Calculated properties

ordered Sn0.75Ge0.25O2 [C2/m, monoclinic] / r2SCAN (remark: without LO-TO splitting) / top zone-centre optical mode 784 cm^-1
Pt2B [P6_3/mmc, hexagonal] / PBEsol (remark: without LO-TO splitting) / top zone-centre optical mode 548 cm^-1
HfNbAs [P4/nmm, tetragonal] / PBEsol (remark: without LO-TO splitting) / top zone-centre optical mode 284 cm^-1
Al6N4PAs [P3m1, trigonal] / PET-OMAD-S (machine-learned potential) (remark: without LO-TO splitting) / top zone-centre optical mode 763 cm^-1
TaPd [P4/nmm], +1.6% uniaxial strain along [100] / BLYP (remark: without LO-TO splitting) / top zone-centre optical mode 169 cm^-1
BaCdCu [P-6m2, hexagonal] / BLYP (remark: without LO-TO splitting) / top zone-centre optical mode 135 cm^-1
BaS3 [P-42_1m, tetragonal] / PBEsol (remark: without LO-TO splitting) / top zone-centre optical mode 458 cm^-1
cubic perovskite BaNbO3 [Pm-3m, cubic] / AM05 (remark: without LO-TO splitting) / top zone-centre optical mode 524 cm^-1
Sc2Co3Ga [R-3m, rhombohedral], at 2.5 GPa / HSE06 (remark: without LO-TO splitting) / top zone-centre optical mode 376 cm^-1
TaCo2Ga [Fm-3m], -3.6% biaxial strain in the (001) plane, other dimensions held / PET-OMat-S (machine-learned potential) (remark: without LO-TO splitting) / top zone-centre optical mode 243 cm^-1
ordered Hf0.5Zr0.5Pd [Pmmm, orthorhombic] / PBEsol (remark: without LO-TO splitting) / top zone-centre optical mode 168 cm^-1
Ti5Ta [P-1, triclinic] / PBEsol (remark: without LO-TO splitting) / top zone-centre optical mode 229 cm^-1
ZrTiAgIn [P4mm, tetragonal] / PBEsol (remark: without LO-TO splitting) / top zone-centre optical mode 222 cm^-1
SrCaPd2O6 [Amm2] / SevenNet-l3i5+D3(BJ) (machine-learned potential) (remark: without LO-TO splitting) / top zone-centre optical mode 572 cm^-1
Al6P5As [C222], +0.8% uniaxial strain along [010] / PBEsol (remark: without LO-TO splitting) / top zone-centre optical mode 443 cm^-1
coesite (SiO2) [C2/c], -1.2% biaxial strain in the (100) plane / r2SCAN (remark: without LO-TO splitting) / top zone-centre optical mode 1253 cm^-1; vs expt.: unstrained SiO2 (rutile (stishovite), P42/mnm): highest zone-centre phonon = 967 cm⁻¹ (Raman scattering)
CdZn3S3Te [P3m1, trigonal] / PBEsol (remark: without LO-TO splitting) / top zone-centre optical mode 331 cm^-1
WC-type ZrS [P-6m2] / HISS (remark: without LO-TO splitting) / top zone-centre optical mode 341 cm^-1
SrLa2SnO6 [R3, rhombohedral] / r2SCAN (remark: without LO-TO splitting) / top zone-centre optical mode 599 cm^-1
Sn2In2STe4 [P-3m1, trigonal] / LDA (remark: without LO-TO splitting) / top zone-centre optical mode 181 cm^-1
C49 TiSi2, +2% biaxial strain in the (100) plane / HSE06 (remark: without LO-TO splitting) / top zone-centre optical mode 456 cm^-1
K2BaCd2O4 [C2/m] / r2SCAN (remark: without LO-TO splitting) / top zone-centre optical mode 495 cm^-1
SnO [Pmn2_1, orthorhombic] / r2SCAN+rVV10 (remark: without LO-TO splitting) / top zone-centre optical mode 527 cm^-1
In2AlPSb2 [Cm, monoclinic], at 4 GPa / r2SCAN (remark: without LO-TO splitting) / top zone-centre optical mode 442 cm^-1